DFT results

## MgYGaSnN4 in Pm, No. 6
DFT (r2SCAN) results
average volume per atom: 14.2 Å3/atom

## La2YLuO6 in P3m1
DFT (PBE) results
average volume per atom: 15.1 Å3/atom

## Cu2BiSbTe4 in P21/m
PBE+D4 results
average volume per atom: 29.3 Å3/atom

## Ba2TiSnO6 in P4/mmm, No. 123
PET-OMAD-S (machine-learned potential) results
average volume per atom: 13.3 Å3/atom

## InGa2BN4 in Cm, No. 8, under 10 GPa pressure
MACE-MPA-0 (machine-learned potential) results
average volume per atom: 10.4 Å3/atom

## ZrTi5N6 in C2/m, No. 12, +1.5% [100] uniaxial strain
DFT (PBE) results
average volume per atom: 10.2 Å3/atom

## bcc Ru
DFT (r2SCAN) results
average volume per atom: 14.0 Å3/atom
experiment: Ru (P63/mmc): volume 13.57 Å³/atom (diffraction)

## PdRu3GeSi3 in Pm
DFT (PBE) results
average volume per atom: 14.4 Å3/atom